DFT results

Within DFT-r2SCAN, Si substituting for P (site 4 of 6) in In6AlP6As [P1] (1 in 12) is found to have a lattice parameter a of 4.164 angstrom, a unit-cell parameter b of 7.187 angstrom, a c-axis length of 12.52 angstrom, a doped-site bond distance d_avg, averaged over the 4 nearest neighbours of 2.524 angstrom and a change in cell volume per atom of 0.762 %.
Within DFT-r2SCAN, CaHgO2 [No. 194] is found to have a lattice parameter a of 3.575 angstrom and a c-axis length of 12.46 angstrom.
A Sc substitutional on Hf (ScHf) in HfTiCu3 [No. 129] (1/8 substitution) was studied in DFT-r2SCAN, where its lattice parameter a equals 3.201 angstrom, its c-axis length equals 14.22 angstrom, its doped-site bond distance d_avg, averaged over the 10 nearest neighbours equals 2.729 angstrom and its change in cell volume per atom equals 0.014 %.
Within DFT-r2SCAN, Au5Sn [No. 146] is found to have a lattice parameter a of 10.31 angstrom and a c-axis length of 14.38 angstrom. When it is measured, a = 5.092, c = 14.333 Å (trigonal, literature experimental structure).
A Ni substitutional on Ag (NiAg) in LaYAgZn [No. 216] (1/8 substitution) was studied in DFT-r2SCAN, where its lattice parameter a equals 7.371 angstrom, its doped-site bond distance d_avg, averaged over the 8 nearest neighbours equals 3.069 angstrom and its change in cell volume per atom equals -1.476 %.
A Br substitutional on I (BrI) (next to 1 In, 3 K and 2 Na) in K2NaInI4 [No. 10] (4.17% Br-doped) was studied in DFT-HSE06, where its lattice parameter a equals 8.494 angstrom, its unit-cell parameter b equals 4.920 angstrom, its c-axis length equals 8.569 angstrom, its doped-site bond distance d_avg, averaged over the 6 nearest neighbours equals 3.353 angstrom and its change in cell volume per atom equals -0.645 %.
B19 TiAu [Pmma] was studied in DFT-r2SCAN, where its lattice parameter a equals 4.607 angstrom, its unit-cell parameter b equals 2.961 angstrom, its c-axis length equals 4.941 angstrom, its calculated density equals 12.06 g/cm³, its average nearest-neighbor distance ⟨dNN⟩ equals 2.831 angstrom and its min. internuclear distance equals 2.831 angstrom. In experiments on it, a = 4.622, b = 2.914, c = 4.897 Å (orthorhombic Pmma, 5 K, neutron powder diffraction, on the paper's own axes).
Within DFT-r2SCAN, Cu2HgSiSTe3 [No. 8] is found to have a lattice parameter a of 8.463 angstrom, a unit-cell parameter b of 8.515 angstrom and a c-axis length of 7.037 angstrom.
A Pb substitutional on Ag (PbAg) in AgCo2GaF8 [No. 65] (1/4 substitution) was studied in DFT-r2SCAN (remark: not the ground state), where its lattice parameter a equals 6.684 angstrom, its unit-cell parameter b equals 6.868 angstrom, its c-axis length equals 6.652 angstrom, its doped-site bond distance d_avg, averaged over the 6 nearest neighbours equals 2.395 angstrom and its change in cell volume per atom equals 1.788 %.
Within DFT-HSE06, Rb2HgGeSe4 [No. 82] is found to have a lattice parameter a of 7.755 angstrom, a c-axis length of 8.794 angstrom, a calculated density of 4.773 g/cm³, an average nearest-neighbor distance ⟨dNN⟩ of 2.696 angstrom and a min. internuclear distance of 2.369 angstrom.
Within DFT-r2SCAN, NbRh [No. 51] is found to have a lattice parameter a of 4.562 angstrom, a unit-cell parameter b of 2.816 angstrom, a c-axis length of 4.895 angstrom, a calculated density of 10.34 g/cm³, an average nearest-neighbor distance ⟨dNN⟩ of 2.737 angstrom and a mean Rh–neighbor distance (12 nearest neighbors) of 2.812 angstrom. Experimentally, it has a = 4.51, b = 2.813, c = 4.808 Å (diffraction, on the paper's own axes).
Within r2SCAN+D3(BJ), TaSe2 [No. 8] is found to have a lattice parameter a of 6.008 angstrom, a unit-cell parameter b of 3.471 angstrom, a c-axis length of 12.77 angstrom, a calculated density of 8.560 g/cm³, an average nearest-neighbor distance ⟨dNN⟩ of 2.590 angstrom and a mean Se–neighbor distance (3 nearest neighbors) of 2.592 angstrom. In the lab, TaSe2 (α) shows a density of 8.6 g/cm³.
Y2Sc2AlN5 [C2/m] was studied in DFT-r2SCAN, where its lattice parameter a equals 10.75 angstrom, its unit-cell parameter b equals 3.219 angstrom, its c-axis length equals 7.974 angstrom, its calculated density equals 4.986 g/cm³, its average nearest-neighbor distance ⟨dNN⟩ equals 2.223 angstrom and its β (conventional cell) equals 118.3 degrees.
An In substitutional on Al (InAl) in AgCuAl2S4 [No. 121] (1/8 substitution) was studied in DFT-r2SCAN, where its lattice parameter a equals 5.351 angstrom, its c-axis length equals 11.21 angstrom, its doped-site bond distance d_avg, averaged over the 4 nearest neighbours equals 2.471 angstrom and its change in cell volume per atom equals 1.788 %.
MgGa5 [No. 12] was studied in DFT-PBEsol, where its lattice parameter a equals 9.662 angstrom, its unit-cell parameter b equals 4.011 angstrom, its c-axis length equals 5.866 angstrom, its calculated density equals 5.785 g/cm³, its average nearest-neighbor distance ⟨dNN⟩ equals 2.856 angstrom and its β (conventional cell) equals 109.6 degrees.
ScHf4N5 [C2/m] was studied in DFT-r2SCAN, where its lattice parameter a equals 5.534 angstrom, its unit-cell parameter b equals 3.195 angstrom and its c-axis length equals 13.18 angstrom.
A Se substitutional on S (SeS) (site 1 of 3) in Ba2TeS4 [No. 11] (1/16 substitution) was studied in DFT-r2SCAN, where its lattice parameter a equals 7.247 angstrom, its unit-cell parameter b equals 6.695 angstrom, its c-axis length equals 9.040 angstrom, its mean separation between the doped site and its nearest neighbour (NN) equals 2.884 angstrom and its change in cell volume per atom equals 0.510 %.
Sc4SbS3 [P63/mmc] was studied in DFT-r2SCAN, where its lattice parameter a equals 3.771 angstrom and its c-axis length equals 25.16 angstrom.
A Sn substitutional on P (SnP) in HgAsP [No. 156] (1/9 substitution) was studied in r2SCAN+D3(BJ), where its lattice parameter a equals 3.478 angstrom, its c-axis length equals 6.944 angstrom, its doped-site bond distance d_avg, averaged over the 3 nearest neighbours equals 2.751 angstrom and its change in cell volume per atom equals -2.971 %.
ZrNi2Si2 [No. 129] was studied in DFT-r2SCAN, where its lattice parameter a equals 3.817 angstrom and its c-axis length equals 9.265 angstrom.
Within DFT-HSE06, a Ti substitutional on Nb (Ti_Nb) (site 2 of 4) in VNb4O12 [No. 1] (1/8 substitution) is found to have a lattice parameter a of 5.024 angstrom, a unit-cell parameter b of 5.495 angstrom, a c-axis length of 7.679 angstrom, a doped-site bond distance d_avg, averaged over the 6 nearest neighbours of 1.991 angstrom and a change in cell volume per atom of -1.763 %.
Sr7Au3 [P63mc] was studied in DFT-r2SCAN, where its lattice parameter a equals 11.09 angstrom and its c-axis length equals 7.238 angstrom. As measured, it has a = 11.07, c = 7.161 Å (diffraction).
Within DFT-r2SCAN, an As substitutional on Si (As_Si) in Ti2VSi2 [No. 127] (1/12 substitution) is found to have a lattice parameter a of 6.448 angstrom, a c-axis length of 3.492 angstrom, a doped-site bond distance d_avg, averaged over the 9 nearest neighbours of 2.576 angstrom and a change in cell volume per atom of 0.379 %.
Within DFT-PBEsol, Mo substituting for Mn (14-fold site) in ThMn12 [I4/mmm] (1 in 24) (remark: doubtful) is found to have a lattice parameter a of 8.358 angstrom and a c-axis length of 4.535 angstrom.